First-principles data

ordered Sn0.5Si0.5S2 (I-4) by DFT (r2SCAN) → shear modulus G 14 GPa, Young's modulus E 34 GPa
Bi2 S6 Ta3 (P63/mcm) by DFT (r2SCAN) → shear modulus G 29 GPa, Young's modulus E 76 GPa
In1 N1 Sc2 (P63/mmc) by DFT-PBEsol → shear modulus G 73 GPa, Young's modulus E 179 GPa
Bi3 Hf4 Te1 (P-6m2) by r2SCAN+rVV10 → shear modulus G 35 GPa, Young's modulus E 94 GPa
ZnInGaO4 (R3m) by DFT (r2SCAN) → shear modulus G 64 GPa, Young's modulus E 171 GPa
Ir1 Li2 Si3 (P63/mmc) by DFT (r2SCAN) → shear modulus G 77 GPa, Young's modulus E 192 GPa
312 MAX phase Ti3GeC2 by r2SCAN+rVV10 → shear modulus G 142 GPa, Young's modulus E 342 GPa [expt.: shear modulus 135 GPa (300 K, resonant ultrasound spectroscopy), Young's modulus 323 GPa (ceramic)]
Cr(SO4)F (C2/c) by r2SCAN+U → shear modulus G 53 GPa, Young's modulus E 128 GPa